crystal  space group  system  functional  remark  result  expt.
Al<sub>5</sub>P<sub>2</sub>AsSb<sub>2</sub>  P1  -  DFT (r2SCAN)  -  hole eff. mass (directional harmonic avg.) 0.351 m_e; energy per atom referenced to the Imm2 atomic arrangement -9.893 meV atom⁻¹  -
Sc<sub>6</sub>PtS<sub>2</sub> (scandium platinum sulfide)  P-62m  -  DFT (r2SCAN)  -  volume 19.0 Å3/atom  -
NpTe  Fm-3m  -  OFR2  -  net spin moment 2.22 μB/atom  -
CdPb<sub>2</sub>S<sub>2</sub>Se  C2/m  -  r2SCAN+SOC  doubtful: it includes the strain energy of another functional's geometry  energy per atom referenced to the Imm2 atomic arrangement -1.825 meV atom⁻¹  -
HfTaS2Se2  C2/m, #12  (100) biaxial strain, ε = -0.75%  r2SCAN+D3(BJ)  -  length of lattice vector a 13.59 Å; lattice parameter b 3.504 Å; c 6.102 Å; density 7.332 g/cc; nearest-neighbor distance averaged over all atoms 2.524 Å; minimum distance from S to its nearest neighbors 2.480 Å  -
PtFe  R-3m  -  SevenNet-l3i5 (machine-learned potential)  -  Hill-averaged shear modulus G<sub>H</sub> 45.77 GPa; modulus of elasticity (Hill average) 127.6 GPa; elastic stiffness constant C<sub>11</sub> 260.2 GPa; elastic stiffness constant C<sub>12</sub> 149.6 GPa; elastic stiffness constant C<sub>13</sub> 176.3 GPa; elastic stiffness constant C<sub>33</sub> 293.9 GPa  PtFe (P4/mmm): shear modulus 90.5 GPa (293 K, electromagnetic acoustic resonance), Young's modulus 237.2 GPa (293 K, electromagnetic acoustic resonance)
AuZnI3  C2/m, #12  constrained to the InZnI3 lattice  r2SCAN+rVV10  -  nearest-neighbor distance averaged over all atoms 2.571 Å; mean distance d<sub>avg</sub> of the 3 nearest atoms from the Au site 2.704 Å  -
LaYSbBi  R3m  -  optB88-vdW  -  DOS within ~0.2 eV of E<sub>F</sub> 0.151 states/eV per atom; mean Fermi speed 6.303 10⁵ m/s  -